formula & space group & system & theory & remark & formation energy [eV per atom] & lab value \\
\hline
lutetium platinum gallium antimonide Lu$_{2}$Pt$_{8}$GaSb & R3m, rhombohedral & - & MACE-MPA-0 (machine-learned potential) & - & -0.70 & - \\
MgZn5STe5 & P3m1 & - & PET-MAD-S 1.6 (machine-learned potential) & - & -0.69 & - \\
ordered HfSe$_{0.75}$S$_{1.25}$ & Cm, monoclinic & - & r²SCAN+rVV10 & - & -1.75 & - \\
yttrium scandium aluminum nitride YSc$_{2}$AlN$_{4}$ & Cm, monoclinic & - & PET-OMAD-S (machine-learned potential) & - & -1.73 & - \\
GaB$_{2}$Sb$_{3}$ & P3m1, trigonal & - & DFT (r2SCAN) & - & 0.30 & - \\
ordered Ta$_{0.5}$Nb$_{0.5}$N & P$\bar{3}$m1, trigonal & - & MACE-MPA-0 (machine-learned potential) & - & -1.10 & - \\
SbB$_{3}$N$_{4}$ & P$\bar{6}$m2, hexagonal & - & DFT-LDA & doubtful: it includes the strain energy of another functional's geometry & 0.87 & - \\
ordered ZrSi$_{0.5}$Ge$_{0.5}$Te$_{4}$ & Pmmm, orthorhombic & - & DFT (PBEsol) & - & -0.24 & - \\
calcium oxide CaO$_{3}$ & Pmm2, orthorhombic & - & DFT (PBEsol) & doubtful & -1.04 & - \\
KCdLuH6 & P3m1 & - & PBE+D4 & doubtful: it includes the strain energy of another functional's geometry & -0.08 & - \\
lithium iridium oxide Li$_{2}$IrO$_{3}$ & C2/m, monoclinic & - & DFT (PBEsol) & - & -1.09 & - \\
molybdenum silicide MoSi$_{2}$ & Fm$\bar{3}$m, cubic & - & DFT (PBE) & - & 0.35 & MoSi2 (I4/mmm): formation enthalpy -132 kJ/mol (298 K, Knudsen effusion) \\
SrSc2TiO6 & R32 & - & revPBE & doubtful: it includes the strain energy of another functional's geometry & -2.93 & - \\
aluminum nitride AlN & - & atomically thin sheet & DFT (r2SCAN) & - & -1.04 & - \\
silver bismuth oxide AgBiO$_{2}$ & P4mm, tetragonal & - & DFT (PBE) & doubtful: it includes the strain energy of another functional's geometry & -0.50 & - \\
ordered Sc$_{0.5}$Al$_{1.5}$BN$_{3}$ & Cm, monoclinic & - & DFT-LDA & doubtful: it includes the strain energy of another functional's geometry & -1.24 & - \\